First-principles data

## CdS (cadmium(II) sulfide) in No. 186
DFT-PBE results
calculated smallest direct gap: 1.163 eV
experimental value: CdS (sphalerite, F-43m): band gap 2.42 eV (298 K)

## Ge3Si3N8 in No. 6, +1% axial strain in the [001] direction
HSE06@PBE results
calculated smallest direct gap: 4.693 eV

## BaMg3Al2Nb2O12 in I4mm
DFT-PBE results
calculated smallest direct gap: 0.926 eV

## InP (indium(III) phosphide)
HSE06@PBE results
calculated smallest direct gap: 1.334 eV
experimental value: band gap 1.35 eV (300 K)

## TaCs3O8 in No. 121, +3% biaxial strain parallel to (110)
HSE06@PBE results
calculated smallest direct gap: 5.442 eV

## PbBrI, nanosheet
DFT-PBEsol results
calculated smallest direct gap: 2.968 eV

## Na3Cl2F in I4/mmm
HSE06@PBE results
calculated smallest direct gap: 6.361 eV

## Mo2S3Te in No. 156
DFT-PBEsol results
calculated smallest direct gap: 1.018 eV

## AlN (aluminum nitride), -4.5% [11-20] uniaxial strain, lateral dimensions fixed
HSE06@PBE results
calculated smallest direct gap: 5.772 eV
experimental value: unstrained AlN (2H, P63mc): band gap 6.2 eV (300 K)

## HfZrSe4 in P4/nbm
PW91 results
calculated smallest direct gap: 0.363 eV

## Pb2O3 in P21/c, +1.2% uniaxial strain along [100]
HSEsol results
calculated smallest direct gap: 2.101 eV

## SrTiO3 in P4mm
WC results
calculated smallest direct gap: 2.275 eV
experimental value: SrTiO3 (cubic perovskite, Pm-3m): smallest direct gap 3.77 eV (single crystal, 300 K, spectroscopic ellipsometry)

## BaIn2Te4, sheet
DFT (LDA) results
calculated smallest direct gap: 0.761 eV

## Al2YLaO6 in No. 121, at a pressure of 16 GPa
WC results
calculated smallest direct gap: 3.618 eV

## GeSi2N4 in No. 11, +0.5% biaxial strain parallel to (010)
HSE06@PBE results
calculated smallest direct gap: 5.260 eV

## rutile MgF2 in P42/mnm, -1.6% biaxial strain in the (001) plane
HSE06@PBE results
calculated smallest direct gap: 9.216 eV
experimental value: unstrained MgF2 (P42/mnm): band gap 12.4 eV (reflectance)